First-principles data

* CdIn2GeN4 (space group I-42m): HSE06+D3 calculated minimum vertical gap between the valence and conduction bands 1.30 eV, calculated Eg^SOC 1.30 eV, crystal density 7.04 g/cm^3, E_compound − E_competing phases 35 meV atom⁻¹
* trigonal ordered MoTe0.5Se1.5 (space group P3m1): hybrid DFT (HSE06) calculated minimum vertical gap between the valence and conduction bands 1.35 eV, calculated Eg^SOC 1.05 eV; vs experimental value: MoTe0.5Se1.5 (alloy, P63/mmc): optical gap 1.42 eV (1 layer, photoluminescence peak)
* cubic Y2O3 (space group Ia-3): r2SCAN+rVV10 calculated minimum vertical gap between the valence and conduction bands 4.64 eV; vs experimental value: band gap 5.6 eV (cubic)
* orthorhombic NbSb3O7 (space group C2221): hybrid DFT (HSE06) calculated minimum vertical gap between the valence and conduction bands 2.21 eV, calculated Eg^SOC 2.06 eV
* Hg2SnS2Br2 (space group P21/c): hybrid DFT (HSE06) calculated minimum vertical gap between the valence and conduction bands 2.84 eV
* rhombohedral CoTiO3 (space group R-3): hybrid DFT (HSE06) calculated minimum vertical gap between the valence and conduction bands 3.77 eV, crystal density 5.01 g/cm^3, E_compound − E_competing phases 11 meV atom⁻¹; vs experimental value: density 4.986 g/cm³ (ilmenite type, 298 K, X-ray diffraction)
* tetragonal K2HgGeS4 (space group I-42m): hybrid DFT (HSE06) calculated minimum vertical gap between the valence and conduction bands 3.31 eV, calculated Eg^SOC 3.25 eV
* Zn3Al2Se6 (space group C2): hybrid DFT (HSE06) calculated minimum vertical gap between the valence and conduction bands 2.98 eV, calculated Eg^SOC 2.86 eV